Computed values

Task: estimate the PBEsol result for Ga substituting for Hg (Ga_Hg) in HgCd2Mg3S6 [P3m1] (site fraction 1/4) (remark: doubtful: the moment doesn't fit the electron count, so bands are partly filled on this k-mesh).
Answer: net spin magnetic moment per cell 0.554 μB and largest local spin magnetic moment μ_spin 0.038 μB

Task: estimate the HSE06 result for stannous chloride (SnCl2) [C2/m].
Answer: calculated energy band gap 2.78 eV
As measured, SnCl2 (Pnma) has a band gap of 3.9 eV (300 K, diffuse reflectance).

Q: What does r2SCAN give for a neutral P monovacancy (V_P) in AuAgK4P2 [C2/m] (supercell size: 32 atoms)?
A: The average outward relaxation of the first-neighbor shell around the defect is 0.006 Å and the maximum host-atom displacement is 0.236 Å.

Task: estimate the optB86b-vdW result for Bi2Te2Se [P21/m].
Answer: calculated energy band gap 0.38 eV
Experiment gives Bi2Te2Se (kawazulite, rhombohedral tetradymite-type, R-3m) a band gap of 0.3 eV (single crystal, 295 K, infrared reflectance with Kramers-Kronig analysis).

Task: estimate the MACE-MPA-0 (machine-learned potential) result for Nb substituting for Ga in chalcopyrite AgGaS2 [I-42d] (1 in 8).
Answer: substitutional energy 0.30 eV

Q: What does HSE06 give for a neutral Al vacancy in BaAlBO3F2 [P63/m] (48-atom cell)?
A: The calculated width of the largest electronic gap close to EF is 5.266 eV, the calculated energy of the lowest unoccupied state relative to the highest occupied state is 2.217 eV, the net spin magnetic moment per cell is 3 μB and the largest local spin magnetic moment μ_spin is 0.588 μB.
Experiment gives undoped BaAlBO3F2 (P-62c) an optical gap of 7.52 eV (UV absorption edge).

Task: estimate the SevenNet-l3i5 (machine-learned potential) result for a neutral Nb antisite on the Ta site (Nb_Ta) (next to 8 Nb) in Nb2Ta3 [I4/mmm] (supercell size: 25 atoms, chemical potential limit: Nb-rich).
Answer: ΔEf 0.00 eV

Q: What does r2SCAN give for ZnAu4Mg2Ba [R-3m]?
A: The a is 4.545 Å and the c-axis length is 29.09 Å.

Task: estimate the rVV10 result for Bi substituting for Te (Bi_Te) (site 1 of 3) in Mo2Ta2Se5Te3 [P3m1] (site fraction 1/9).
Answer: DOS within ~0.4 eV of EF 0.460 states/eV per atom, spin polarization ratio near the Fermi energy -0.31 %, net spin magnetic moment per cell 0.434 μB and largest local spin magnetic moment μ_spin 0.070 μB

Task: estimate the SevenNet-0 (machine-learned potential) result for a (100)-oriented Pt2CoCr surface [I4/mmm] (thickness t = 3.7 Å) (remark: not the ground state).
Answer: surface energy 1.90 J/m^2

Q: What does rMS-RPBEl give for CdMg2CaTeSe3 [Immm]?
A: The mh* (harmonic average over directions) is 0.506 m_e.

Task: estimate the r2SCAN+D3(BJ) result for a neutral S monovacancy (V_S) (site 1 of 2) in Hf4S2Se5Te [P3m1] (supercell size: 48 atoms).
Answer: average outward relaxation of the first-neighbor shell around the defect 0.023 Å and maximum host-atom displacement 0.046 Å

Q: What does HSE06 give for Ga substituting for Hg (Ga_Hg) (site 2 of 3) in Zn3Hg3S4Se2 [Cm] (site fraction 1/9)?
A: The calculated width of the largest electronic gap close to EF is 1.135 eV and the calculated energy of the lowest unoccupied state relative to the highest occupied state is 0.000 eV.

Task: estimate the r2SCAN+rVV10 result for Br substituting for Cl (Br_Cl) (next to 2 Cd and 2 Sr) in CdPbSrO2Cl2 [Cm] (site fraction 1/8).
Answer: substitutional energy 0.34 eV

Task: estimate the PBEsol+D3(BJ) result for the (11-20) surface of SrBeAsH [P3m1] (9.9 Å film).
Answer: valence band maximum below the vacuum level 4.09 eV

Q: What does LDA give for a neutral Y vacancy (next to 3 S and 3 Se) in Y8CSe3S4 [R-3m] (32-atom cell, from the pure elements) (remark: doubtful: it includes the strain energy of another functional's geometry)?
A: The ΔEf is 1.99 eV.